* cubic antiperovskite PbCa3O: PBE+D3(BJ) volume 22.2 Å³ per atom; vs measured: volume = 22.77 Å³/atom (diffraction)
* AlIn3Sc2N6 (C2/m, No. 12): PET-OMAD-S (machine-learned potential) volume 11.4 Å³ per atom
* AlAs, (110) film, about 14 Å thick: HSE06@PBE electron affinity (EA) 4.29 eV
* In5BN4P2 (P3m1, No. 156), point defect Sn_In (site 1 of 5), 1/15 substitution: PBEsol length of lattice vector a 3.547 Å, c lattice constant 17.97 Å, ⟨d⟩ from the doped site to its 3 NNs 2.121 Å, volume change per atom 0.663 %
* HfC (10-10) (P63mc, No. 186), slab thickness = 9.8 Å: r²SCAN valence band maximum below the vacuum level 3.43 eV
* MgH4ZnO4 (P2/m, No. 10), nanosheet, thickness 1 layer: r2SCAN+D3(BJ) valence band maximum below the vacuum level 4.13 eV
* SnGeO4 (Pnc2), neutral O vacancy (next to 2 Ge and 1 Sn), 24-atom cell, from the pure elements: MACE-MPA-0 (machine-learned potential) E_form 3.95 eV
* InGa3N4 (P63mc), neutral Ga interstitial, 48-atom cell: PBE+D3(BJ) net spin magnetisation per cell 0.926 Bohr magnetons, max. atomic spin moment m_s 0.148 Bohr magnetons
* Si6Ge5C (Cm): PBEsol calculated energy of the lowest unoccupied state relative to the highest occupied state 0.000 eV
* Al3Ga3As2P4 (Cm, No. 8): AM05 directionally averaged hole effective mass (harmonic mean) 0.233 mₑ
* Cd3ZnTe4 (P-43m): PET-OMAD-S (machine-learned potential) volume 32.6 Å³ per atom
* α-PtO2 (P-3m1, No. 164), nanosheet, 4-layer: rev-vdW-DF2 valence band maximum below the vacuum level 7.19 eV
* ScAg2Al (Fm-3m): PBEsol density of states N(E) averaged over approximately E_F ± 0.2 eV 0.390 states/eV per atom, ⟨v_F⟩ 6.114 10⁵ m/s
* Ga2Cs2TeS3 (P1, No. 1): PBE crystal density 3.632 g/cc, avg. NN distance r_NN 2.668 Å, length of lattice vector a 6.220 Å, cell parameter along the b axis 7.443 Å, c lattice constant 7.617 Å, mean nearest-neighbour (NN) distance of sulfur for a coordination number of 2 2.330 Å
* beta-SiC (110), H-terminated 6.2 Å slab: rVV10 electron affinity (EA) 2.72 eV
* Rb2HfI2Cl4 (I4/mmm): r2SCAN+D3(BJ)-ATM (remark: doubtful: it includes the strain energy of another functional's geometry) ΔE_f -2.09 eV/atom